Calculated properties

[PET-OMat-S (machine-learned potential)] Ni-Cu-In compound Ni4Cu3In7 (space group P3m1): ΔH_f = 0.22 eV/atom
[SevenNet-l3i5 (machine-learned potential)] rhodium aluminide (space group P-6m2): ΔH_f = -0.87 eV/atom [lab value: RhAl (Pm-3m): formation enthalpy = -212.7 kJ/mol (powder, direct synthesis calorimetry)]
[PBE+D3(BJ)] Sn4TiS9Se (space group P3m1): ΔH_f = -0.66 eV/atom
[GGA-PBE] BaSrRu2O6 (space group Fm-3m): ΔH_f = -1.87 eV/atom
[DFT-LDA] ZrTiSi2 (space group Cmmm): ΔH_f = -0.60 eV/atom
[GGA-PBEsol] Co3PtGe2Si2 (space group Pm): ΔH_f = -0.50 eV/atom
[GGA-PBE] HfSiC2 (space group R3m): ΔH_f = -0.02 eV/atom
[GGA-PBE] Cs2ScInI6 (space group Fm-3m): ΔH_f = -1.37 eV/atom
[PET-OMat-S (machine-learned potential)] ZrMn6Al3As3 (zirconium manganese aluminum arsenide) (space group P-6m2): ΔH_f = -0.35 eV/atom
[GGA-PBE] Nb2TiVO8 (niobium titanium vanadium oxide) (space group Cm) (remark: doubtful: it includes the strain energy of another functional's geometry): ΔH_f = -2.74 eV/atom
[GGA-PBEsol] Mn3HgS2Te2 (space group P3m1): ΔH_f = -0.10 eV/atom
[MACE-MPA-0 (machine-learned potential)] MgPbSeTe (space group R3m): ΔH_f = -0.74 eV/atom
[WC] Co3Bi2Te2 (cobalt bismuth telluride) (space group C2/m): ΔH_f = 0.09 eV/atom
[GGA-PBEsol] HfNbNO3 (space group P21) (remark: doubtful): ΔH_f = -2.75 eV/atom
[MACE-MPA-0 (machine-learned potential)] Mn2AsCl (space group P3m1) (remark: not the ground state): ΔH_f = -0.15 eV/atom
[GGA-PBE] Hf3TiS8 (hafnium titanium sulfide) (space group P-4m2): ΔH_f = -1.20 eV/atom